Calculations on rocksalt silver(I) bromide (Fm-3m) with RPBE yield a longitudinal acoustic velocity (vL) of 2.47 km s⁻¹, a transverse acoustic velocity of 0.998 km s⁻¹ and a Debye temp. of 112 K. Experimentally, it has a longitudinal speed of sound of 3.06 km/s (low temperature, LA phonon velocity near zone centre) and a Debye temperature of 140 K (calorimetric, fit at T near theta/2).
Calculations on hexagonal Laves phase ScOs2 with r2SCAN yield a V/N of 16.5 Å³/atom.
With LC-ωPBE, we obtain for Er2CdS4 (Fd-3m) (on the r2SCAN structure) (remark: 4f levels left out) a calculated smallest valence-to-conduction band separation at the same k-point of 6.96 eV. As measured, it has an optical gap of 1.8 eV (spinel, approximate, optical absorption).
With r2SCAN+D4, we obtain for kotoite-type nickel orthoborate (remark: in its own antiferromagnetic order) a net spin moment of 0.00 Bohr magnetons per atom.
Calculations on cubic diantimony trioxide with HSE06 yield a calculated band gap of 4.54 eV. As measured, it has an optical gap of 4.0 eV (roughly, for indirect transitions, at an unstated temperature, by optical measurements).
With r2SCAN+D4, we obtain for sphene (calcium titanium silicate) (C2/c) a polycrystalline shear modulus G of 75.2 GPa, an isotropic Young's modulus of 191 GPa, an effective isotropic Poisson ratio of 0.270, a C11 of 215 GPa, a C12 of 81.5 GPa and a C13 of 66.5 GPa.
With r2SCAN0, we obtain for manganese phosphorus triselenide (R-3) a calculated smallest valence-to-conduction band separation at the same k-point of 3.64 eV. Experimentally, it has a band gap of 2.5 eV.
With r2SCAN with independent particles and G0W0's gap, at long wavelengths, we obtain for MgGa2S4 (C2/c) (on the r2SCAN structure) a refraction index of 2.21 and a birefringence of 0.0508.
Calculations on NaCl-type gadolinium arsenide with B3LYP yield a calculated band gap of 0.20 eV.
Calculations on LaAuSb2 (P4/nmm) with LDA yield a V/N of 24.7 Å³/atom. Experimentally, it has a volume of 25.66 Å³/atom (diffraction).
Calculations on rocksalt sodium bromide with revTPSS yield an a of 5.996 Å. Experimentally, it has a = 5.95 Å (rock salt, X-ray diffraction).
With revPBE, we obtain for strontium peroxide (I4/mmm) an a of 3.586 Å and a c-axis length of 7.044 Å. As measured, it has a = 5.03 Å (CaC2 type, larger face-centred tetragonal cell).
Calculations on Ca3Fe2Si3O12 (Ia-3d) with vdW-DF3-opt2 yield a local spin moment on Fe of 3.83 μB.
Calculations on rocksalt lithium iodide with r2SCAN (remark: of the electrons alone, at long wavelengths) yield a refraction index of 1.95 and a birefringence of 0.000. When it is measured, the refractive index is 1.955 (at 589 nm, 298 K).
Calculations on tetragonal sodium thiophosphate (P-421c) with PBE0 (remark: the highest polar mode's) yield a TO phonon frequency at Γ of 578 cm⁻¹.
With optB86b-vdW, we obtain for molybdenum pentafluoride (C2/m) a net spin moment of 0.00 Bohr magnetons per atom.
With r2SCAN+D3, we obtain for L10 titanium aluminide a formation energy per atom of -0.45 eV atom⁻¹. Measurements on it find a formation enthalpy of -72.7 kJ/mol.
Calculations on cesium silver bismuth chloride double perovskite (Fm-3m) with revTPSS yield a formation energy per atom of -1.37 eV atom⁻¹.
With HSEsol, we obtain for rutile nickel difluoride (remark: in its own antiferromagnetic order) a net spin moment of 0.00 Bohr magnetons per atom.
Calculations on Na3Sn2ClF6 (R-3c) with optB88-vdW yield a V/N of 17.1 Å³/atom.
With r2SCAN+D4, we obtain for C15 TaV2 a polycrystalline shear modulus G of 32.7 GPa, an isotropic Young's modulus of 93.3 GPa, an effective isotropic Poisson ratio of 0.426, a C11 of 271 GPa, a C12 of 181 GPa and a C13 of 181 GPa. As measured, it has a shear modulus of 47.8 GPa (10 K, resonant ultrasound spectroscopy) and a Poisson's ratio of 0.375 (300 K, resonant ultrasound spectroscopy). As measured, TaV2 (alloy, Im-3m) has a Young's modulus of 143.8 GPa (295 K, resonant ultrasound spectroscopy).
Calculations on Na7Co2O6 (C2/c) with r2SCAN+U yield a calculated band gap of 1.18 eV.
Calculations on 9R-BaRuO3 (R-3m) with SCAN (remark: the same as without the splitting, since it is a metal in SCAN) yield an ω_max(Γ) with LO-TO splitting of 641 cm⁻¹.
Calculations on barium tetratitanate (Pmmn) with LDA yield an a of 3.738 Å, a cell length b of 14.369 Å and a c-axis length of 6.230 Å. Experimentally, it has a = 3.797, b = 14.532, c = 6.294 Å (X-ray powder diffraction, on the paper's own axes).